Computed values

crystal & space group & system & experiment & method & result \\
\hline
SrRh2Ge2 & I4/mmm & - & - & DFT-PBEsol & elastic stiffness c33 122.4 GPa; elastic stiffness c44 64.24 GPa; Voigt-Reuss-Hill Poisson ratio ν_VRH 0.239; aggregate compressional wave velocity VP 4.810 km s⁻¹; isotropic aggregate VS 2.818 km s⁻¹; elastic-constant Debye temperature TD 351.1 K \\
yttrium fluorosulfide & R3̄m, no. 166 & - & YSF (P63/mmc): volume = 19.75 Å³/atom (diffraction) & DFT-r2SCAN & atomic volume 19.5 Å3/atom \\
SrAl₂Ge₂ & P3̄m1, no. 164 & lattice fixed to that of CaAl₂Ge₂ & - & DFT-PBEsol & calculated band gap 0.00 eV \\
hexagonal lanthanum oxysulfide & P3̄m1, no. 164 & (0001) biaxial strain, ε = +4.5% & - & DFT-r2SCAN & calculated lowest direct bandgap 3.750 eV \\